Simulation summary

| crystal | space group | case | functional | calculated band gap [eV] | expt. |
|---|---|---|---|---|---|
| GaAl3AsP2Sb | Cm | - | HSE06 | 1.20 | - |
| ordered Mg0.75Zn0.25O | P-6m2, #187 | - | r2SCANh | 3.89 | - |
| Co4CuAgAl2 | Cmmm | +3% biaxial strain in the (001) plane | PBEsol+SOC | 0.00 | - |
| Ca2TeI2 | R-3m | - | HSE06 | 3.44 | - |
| InGa2TeSSe | Cm | - | HISS | 1.74 | - |
| CdAgRbTe2 | I-4m2, #119 | in the RbNaCdTe2 lattice | BLYP | 0.64 | - |
| WB2 | R-3m | - | HSE12s+SOC | 0.00 | WB2 (P63/mmc): band gap 0 eV (metallic, no gap) |
| Cd2PAt | I-42d, #122 | - | N12-SX | 1.59 | - |
| YNiSe | Amm2, #38 | - | LDA | 0.00 | - |
| HgCdZn2S3Se | Pm, #6 | -2.4% equibiaxial strain in (001) | RS-DDH | 1.62 | - |
| FeTe | P6_3/mmc, #194 | in the PdTe lattice | HISS | 0.00 | - |
| B7N4P3 | I-4m2 | at 1.5 GPa | HSE06 | 1.61 | - |
| AlAg2BTe2Se2 | C2, #5 | - | HSE06 | 2.03 | - |
| Ga3B4P7 | I-4m2, #119 | -3% equibiaxial strain in (100) | r2SCAN | 0.00 | - |
| Ag4CdCa | F-43m, #216 | - | HSE06 | 0.00 | - |
| wurtzite CdO | - | - | CAM-B3LYP | 3.95 | CdO (Fm-3m): optical gap 2.1 eV (mostly optical gaps, may exceed electronic gap) |
| Rh6Lu2YCa3 | Cmmm, #65 | - | r2SCAN+rVV10 | 0.00 | - |
| WCaO4 | I4_1/amd, #141 | - | M06-SX | 6.59 | - |
| L21 InAg2Y | - | - | r2SCAN | 0.00 | - |
| ordered Ge0.75Si0.25 | P3m1, #156 | -2% equibiaxial strain in (0001) | evGW0@r2SCAN | 0.73 | - |
| MoP | P-6m2 | +2% biaxial strain in the (11-20) plane, other dimensions held | HSE06 | 0.00 | unstrained MoP (P-6m2): band gap 0 eV (a metal, no gap) |
| Ni2Ge | P6_3/mmc, #194 | (11-20)-plane biaxial strain: +1%, cell clamped out of plane | HISS | 0.00 | - |
| cinnabar-type HgSe | P3_221, #154 | - | RS-DDH | 1.39 | HgSe (F-43m): band gap 0.0 eV (zero-gap material) |
| MgS2 | Pa-3, #205 | -1% equibiaxial strain in (001) | GW (G0W0 from r2SCAN) | 4.31 | - |